First-principles data

Crystal  Symmetry  Case  Functional  Result  expt.
CsGeO6I  P312  -  AM05  calculated Eg 1.91 eV  -
hcp Li  P6₃/mmc, No. 194  -  DFT (PBEsol)  elastic modulus C33 31.27 GPa; elastic modulus C44 4.12 GPa; Poisson's ratio (Hill) 0.315; polycrystalline longitudinal elastic wave velocity vl 6.109 km/s  Li (Im-3m): Poisson's ratio = 0.346 (Voigt-Reuss-Hill average of measured elastic constants); Li (bcc, Im-3m): longitudinal speed of sound = 6030 m/s (293 K)
orthorhombic Co₂Y₂Mg₃  Cmmm, No. 65  -  HSE06 hybrid DFT  bulk modulus 57 GPa  -
tetragonal MoNb₇  P4/mmm, No. 123  +1.5% biaxial strain in the (110) plane, other dimensions held  MS-B86bl  average DOS within approximately ±0.2 eV of the Fermi level 1.365 states/eV per atom  -
triclinic BiBaS₃  P1̄, No. 2  -  vdW-DF2  average DOS within approximately ±0.2 eV of the Fermi level 0.189 states/eV per atom  -
La3TiAl2O9  P-3m1  -3% biaxial strain in the (11-20) plane  DFT (PBEsol)  V/N 10.8 Å3/atom  -
tetragonal Al₅CoRu₅Nb  I4̄m2, No. 119  at 6 GPa  HSE06 hybrid DFT  average DOS within approximately ±0.4 eV of the Fermi level 0.319 states/eV per atom  -
YPdGeSi  Cmcm  on the lattice of YNiGeSi  DFT (PBEsol)  average DOS within approximately ±0.2 eV of the Fermi level 0.329 states/eV per atom  -
tetragonal Os₂PO₅  I4₁/amd, No. 141  -  SCAN+rVV10  average DOS within approximately ±0.4 eV of the Fermi level 0.081 states/eV per atom  -
YbFCl  P4/nmm  at 12 GPa  DFT (PBEsol)  hole effective mass mh* harmonically averaged over directions 0.904 m₀; median optical transition energy 10.66 eV  -
orthorhombic Pd₃Ti  Pmmn, No. 59  -  r2SCAN meta-GGA  V/N 14.9 Å3/atom  Pd3Ti (Pm-3m): volume = 13.94 Å³/atom (diffraction)
cubic NiCr₃  Pm3̄n, No. 223  +1% biaxial strain in the (001) plane  MS-PBEl  V/N 11.1 Å3/atom  -
rhombohedral In₂CdSiO₆  R3, No. 146  +4.5% uniaxial strain along [0001]  r2SCAN meta-GGA  hole effective mass mh* harmonically averaged over directions 2.285 m₀; strain-induced change in total energy 14.57 meV atom⁻¹; tension-positive uniaxial stress 9.574 GPa  -
trigonal Ba₂GeTe₃  P3̄m1, No. 164  -  DFT (PBEsol)  V/N 36.3 Å3/atom  -
tetragonal W₃MoNb₁₂  I4/mmm, No. 139  -  PBEsol+DMFT  largest long-lived d-shell local moment in the paramagnetic state 0.123 Bohr magnetons; largest equal-time local magnetic moment of any d shell 1.766 Bohr magnetons; QP mass enhancement 1.092  -
cubic BaSi₂  -  -  HSE03  calculated Eg 0.25 eV  BaSi2 (phase not stated): band gap = 1.3 eV (approximate value)